Computed values

Compound; Space group; System; Method; Remark; Result; measured
Ca2MgPd2; Immm, #71; -; DFT (LDA); -; DOS near EF (about ±0.2 eV) 0.406 states/eV per atom; -
N4VZr3; Pmm2, #25; on the lattice of Zr3TiN4; mBEEF; -; DOS near EF (about ±0.2 eV) 0.506 states/eV per atom; -
Ir2Si; Fm-3m, #225; -; DFT-PBEsol; -; "DOS near EF (about ±0.2 eV) 0.820 states/eV per atom; avg. Fermi velocity vF 6.614 10⁵ m/s; VRH shear modulus G 74.40 GPa; modulus of elasticity (Hill average) 204.8 GPa; C11 474.3 GPa; C12 177.4 GPa"; -
Pt3Ti; I4/mmm, #139; -; DFT-PBEsol; -; "DOS near EF (about ±0.2 eV) 0.614 states/eV per atom; avg. Fermi velocity vF 3.276 10⁵ m/s; direction-averaged Drude plasma frequency 4.035 eV; unscreened plasma energy in the basal plane 3.528 eV; bare c-axis plasma frequency ωp,c 4.894 eV; direction-averaged ρλ 15.43 10⁻¹⁶ Ω m²"; -
ordered W0.375Mo0.625; Im-3m, #229; on the lattice of Nb3Mo5; DFT-r2SCAN; -; DOS near EF (about ±0.2 eV) 0.511 states/eV per atom; -
CuMo6Rh; Pm-3, #200; -; DFT-HSE06; -; DOS near EF (about ±0.2 eV) 0.818 states/eV per atom; -
AlCSiY2; P4/mmm, #123; on the lattice of Y2GaAlC; vdW-DF2; -; DOS near EF (about ±0.2 eV) 0.525 states/eV per atom; -
AsLaSb; P-6m2, #187; -; DFT-PBEsol; -; "DOS near EF (about ±0.2 eV) 0.645 states/eV per atom; direction-averaged Drude plasma frequency 5.853 eV; unscreened plasma energy in the basal plane 6.448 eV; bare c-axis plasma frequency ωp,c 4.430 eV; direction-averaged ρλ 11.33 10⁻¹⁶ Ω m²; ρλ perpendicular to the c-axis 9.904 10⁻¹⁶ Ω m²"; -
Ir2LaTi2; I4/mmm, #139; -; vdW-DF2; -; DOS near EF (about ±0.2 eV) 1.036 states/eV per atom; -
AuGa2InLa; Imm2, #44; -; PBEsol+D3; -; DOS near EF (about ±0.2 eV) 0.269 states/eV per atom; -
Cu4Mg2PtRu; I4/mmm, #139; -; MS-B86bl; -; "DOS near EF (about ±0.2 eV) 0.389 states/eV per atom; spin polarization near the Fermi level -7.26 %; largest single-site spin moment (m_max) 0.802 Bohr magnetons"; -
CuLaNiZn; R3m, #160; -; BEEF-vdW; -; "DOS near EF (about ±0.2 eV) 0.702 states/eV per atom; avg. Fermi velocity vF 4.148 10⁵ m/s"; -
LaSi2Zn2; P4/mmm, #123; on the lattice of Mg2LaSi2; DFT-PBEsol; -; "DOS near EF (about ±0.2 eV) 0.324 states/eV per atom; direction-averaged Drude plasma frequency 4.632 eV; unscreened plasma energy in the basal plane 4.670 eV; bare c-axis plasma frequency ωp,c 4.554 eV; direction-averaged ρλ 17.36 10⁻¹⁶ Ω m²; ρλ perpendicular to the c-axis 16.87 10⁻¹⁶ Ω m²"; -
GePdSiTi; Pmn21, #31; -; DFT-PBEsol; -; "DOS near EF (about ±0.2 eV) 0.481 states/eV per atom; VRH shear modulus G 53.38 GPa; modulus of elasticity (Hill average) 142.0 GPa; Poisson's ratio from the Hill-averaged bulk and shear moduli 0.330; longitudinal sound velocity vl (polycrystalline) 5.582 km s⁻¹; transverse wave speed cT in a polycrystalline solid 2.810 km s⁻¹"; -
BaBiSb; Cmmm, #65; at 4.5 GPa; PBEsol+D3(BJ); doubtful; DOS near EF (about ±0.2 eV) 0.351 states/eV per atom; -
Ti2Ru3RhAl2; I-4m2; -; DFT-HSE06; -; DOS near EF (about ±0.2 eV) 0.348 states/eV per atom; -
hexagonal Fe3Sn; -; -1% uniaxial strain along [1-100]; DFT-r2SCAN; -; "DOS near EF (about ±0.2 eV) 0.530 states/eV per atom; spin polarization near the Fermi level -31.29 %; largest single-site spin moment (m_max) 2.793 Bohr magnetons"; unstrained Fe3Sn (P63/mmc): ordered moment = 2.27 μB (single crystal, for Fe, 2 K, SQUID saturation magnetisation per Fe)
CrSeTe; P3m1, #156; -; mBEEF; -; "DOS near EF (about ±0.2 eV) 0.413 states/eV per atom; avg. Fermi velocity vF 5.562 10⁵ m/s; spin polarization near the Fermi level 32.21 %; largest single-site spin moment (m_max) 3.037 Bohr magnetons"; -
Ge2MoSi2Ti; C2, #5; -; DFT-r2SCAN; -; "DOS near EF (about ±0.2 eV) 0.353 states/eV per atom; direction-averaged Drude plasma frequency 2.814 eV; direction-averaged ρλ 24.43 10⁻¹⁶ Ω m²"; -
Hf2W3Mn; R-3m; on the lattice of Hf2Cr3Mn; DFT-HSE06; -; DOS near EF (about ±0.2 eV) 0.385 states/eV per atom; -
BiIn4NP2; P3m1, #156; -; DFT-r2SCAN; doubtful; DOS near EF (about ±0.2 eV) 0.155 states/eV per atom; -
InOY3; Pm-3m, #221; -; DFT-r2SCAN; -; "DOS near EF (about ±0.2 eV) 0.588 states/eV per atom; direction-averaged Drude plasma frequency 3.844 eV; direction-averaged ρλ 15.57 10⁻¹⁶ Ω m²"; -
TiPtAl2; P4/mmm; -; WC; -; "DOS near EF (about ±0.2 eV) 0.517 states/eV per atom; avg. Fermi velocity vF 4.664 10⁵ m/s"; -
Al5NiSc3; P-62m, #189; -; DFT-HSE06; -; "DOS near EF (about ±0.2 eV) 0.255 states/eV per atom; VRH shear modulus G 75.42 GPa; modulus of elasticity (Hill average) 179.9 GPa; C11 185.9 GPa; C12 50.77 GPa; C13 59.49 GPa"; -